Computed values

Calculations on WMoPt2 (space group Cmmm) with PBEsol yield a room-temperature resistivity of 22.9 micro-ohm cm.

With LDA, we obtain for Nb3Ru (space group Fm-3m) (remark: doubtful: differences from other cells or methods may come from unequal k-meshes, smearings or other settings) a lowest zone-center optical phonon frequency (negative if imaginary) of 201.0 cm^-1.

Calculations on LiZrRhSn (space group F-43m) with LAK yield a calculated energy gap of 1.55 eV.

Calculations on Sr2AuO2Br (space group R-3m) with SevenNet-l3i5 (machine-learned potential) yield a V/N of 23.7 Å³ per atom.

Calculations on IrGaS (space group Pmn2<sub>1</sub>) with PET-OMat-S (machine-learned potential) yield a K<sub>0</sub> of 130 GPa.

With HSE12+SOC, we obtain for HfMoC<sub>2</sub> (space group P6<sub>3</sub>/mmc) a V/N of 11.0 Å³ per atom.

Calculations on Pd<sub>4</sub>Se (space group P-42<sub>1</sub>c) ((001)-plane biaxial strain: -3%) with r2SCAN (remark: without LO-TO splitting) yield a top zone-centre optical mode of 232 cm^-1.

With r2SCAN0, we obtain for Cd<sub>6</sub>Hg<sub>2</sub>Se<sub>5</sub>Te<sub>3</sub> (space group P3m1) a calculated energy gap of 1.19 eV.

With r2SCAN+D3(BJ), we obtain for Rb<sub>5</sub>AuI<sub>4</sub> (space group I4/mmm) (with the lattice vectors of Cs<sub>5</sub>AuI<sub>4</sub>) a lowest zone-center optical phonon frequency (negative if imaginary) of 15.25 cm^-1, a mean clamped-ion dielectric constant of 2.612, a long-wavelength index of refraction (isotropic average) of 1.616 and a signed birefringence (n<sub>ε</sub> − n<sub>ω</sub>) of -0.004.

Calculations on SrPbC<sub>4</sub>N<sub>4</sub>S<sub>4</sub> (space group C2) (with the lattice vectors of BaPbC<sub>4</sub>N<sub>4</sub>S<sub>4</sub>) with PBEsol yield a lowest zone-center optical phonon frequency (negative if imaginary) of 33.74 cm^-1.

Calculations on Sc4Ge2Br3Cl (space group Cm) with r2SCAN+D3(BJ) yield a V/N of 24.1 Å³ per atom.

Calculations on ordered AlP<sub>0.75</sub>As<sub>0.25</sub> (space group Pmm2) with sX-LDA yield a calculated energy gap of 1.68 eV.

Calculations on SiTe<sub>2</sub> (space group Ibam) with HSE06+D3 yield a ρ of 4.300 g/cm3, an average nearest-neighbor distance of 2.512 Å, an a of 6.767 Å, a unit cell dimension c of 6.440 Å and a mean distance between the tellurium site and the 2 closest atoms of 2.512 Å. In the lab, SiTe2 (CdI2 type, P-3m1) shows a density of 4.39 g/cm³ (pycnometry).

Calculations on MnAu<sub>2</sub> (space group I4/mmm) with PBEsol yield an average DOS within approximately ±0.2 eV of the Fermi level of 0.312 states/eV per atom, a ⟨v<sub>F</sub>⟩ of 8.051 10⁵ m/s, a spin polarization near the Fermi level of -0.97 % and a maximum atom-resolved spin moment of 3.867 μB. In experiments on it, the ordered moment is 3 μB (CaC2 type, for Mn).

Calculations on Zn3Sn2SiP6 (space group C2) with r2SCAN yield an effective mass of electrons of 0.19 m0.

With r2SCAN, we obtain for Cu<sub>4</sub>Sn<sub>2</sub>Se<sub>3</sub>STe<sub>2</sub> (space group P1) a V/N of 24.4 Å³ per atom.

With TM, we obtain for Hf<sub>2</sub>Ge (space group I4/mcm) an average DOS within approximately ±0.4 eV of the Fermi level of 0.419 states/eV per atom.

With MACE-MPA-0 (machine-learned potential), we obtain for YAuSe<sub>2</sub> (space group R-3m) a lowest zone-center optical phonon frequency (negative if imaginary) of 57.20 cm^-1.

With SevenNet-0+D3(BJ) (machine-learned potential), we obtain for antifluorite Mg<sub>2</sub>Si ((111)-plane biaxial strain: +2%) (remark: without LO-TO splitting) a top zone-centre optical mode of 261 cm^-1. As measured, unstrained Mg2Si (Fm-3m) has a highest zone-centre phonon of 267 cm⁻¹ (at 300 K).

With PBEsol, we obtain for SrInB<sub>2</sub>O<sub>6</sub> (space group R-3) a ΔE<sub>f</sub> of -2.25 eV/atom.

With r2SCAN, we obtain for Sn<sub>2</sub>GePb<sub>5</sub> (space group Cmm2) ((001)-plane biaxial strain: +1%) a maximum first-shell bond length around germanium of 2.800 Å and a strain perpendicular to the (001) plane of -1.224 %.

With HSE06, we obtain for K<sub>2</sub>Li<sub>2</sub>ThO<sub>4</sub> (space group C2/m) ((001)-plane biaxial strain: -2.25%) a calculated direct band gap of 4.895 eV.

With MS1, we obtain for TaAuAl (space group P-62m) a calculated energy gap of 0.00 eV.

With r2SCAN+rVV10, we obtain for MgWS4 (space group C2/c) a ρ of 4.277 g/cm3, an average nearest-neighbor distance of 2.312 Å, an a of 7.123 Å, a lattice parameter b of 15.20 Å, a unit cell dimension c of 5.924 Å and an angle between the a and c axes of the conventional cell of 125.5 degrees.

With v2-sregTM, we obtain for NiAs-type ScTe (space group P63/mmc) (-2% uniaxial strain along [1-100]) an average DOS within approximately ±0.2 eV of the Fermi level of 0.808 states/eV per atom and a ⟨v<sub>F</sub>⟩ of 3.020 10⁵ m/s.

Calculations on Zr<sub>3</sub>Au<sub>6</sub>Fe<sub>2</sub>Co (space group C2/m) (with the lattice vectors of Zr<sub>3</sub>Ir<sub>6</sub>Fe<sub>2</sub>Co) with r2SCAN yield an average DOS within approximately ±0.4 eV of the Fermi level of 0.595 states/eV per atom.

With HSE06, we obtain for K4Na2PAs (space group P-6m2) a V/N of 31.6 Å³ per atom.

With HSE06, we obtain for BaTiS<sub>3</sub> (space group C2/m) a ΔE<sub>f</sub> of -1.87 eV/atom.

Calculations on CsTlGeCl<sub>5</sub>Br (space group Imm2) with r2SCAN yield a V/N of 29.3 Å³ per atom.

With r2SCAN+SOC, we obtain for InGaSbAs (space group Cc) a ΔH<sub>mix</sub> relative to InGaAs<sub>2</sub> (I-42d) and InGaSb<sub>2</sub> (I-42d) of 14.60 meV/atom.

With PBEsol+SOC, we obtain for 1T-VS<sub>2</sub> ([11-20]–[0001] shear strain: +2.25%) an average DOS within approximately ±0.2 eV of the Fermi level of 0.620 states/eV per atom, a maximum atom-resolved spin moment of 0.539 μB and a largest magnitude of the atomic orbital moment μ<sub>L</sub> of 0.006 μB.

With PET-MAD-S 1.6 (machine-learned potential), we obtain for AgInTe<sub>2</sub> (space group I-42m) ((110)-plane biaxial strain: -0.5%) a V/N of 34.0 Å³ per atom. As measured, unstrained AgInTe2 (I-42d) has a volume of 33.02 Å³/atom (diffraction).